Simulation summary

Crystal & Space group & System & Functional & Remark & Result & experiment \\
\hline
Ag₂S & Cmcm & neutral silver-on-sulfur antisite (Ag(S)), biaxially strained by -1% in the (001) plane, supercell of 24 atoms, sulfur-rich & PBE+D3(BJ) & doubtful: it includes the strain energy of another functional's geometry & formation energy 1.45 eV & - \\
Co & Fm-3m & - & PBEsol & - & density of electronic states g(E) within roughly 0.4 eV on either side of the Fermi level 1.152 states/eV per atom; spin polarisation in the vicinity of the Fermi level -65.48 %; max. atomic spin moment ms 1.693 μB & Co (cubic close-packed (fcc), nanocrystalline, Fm-3m): ordered moment 1.8 μB (film, 21.6 nm, for Co, 300 K, SQUID magnetometry) \\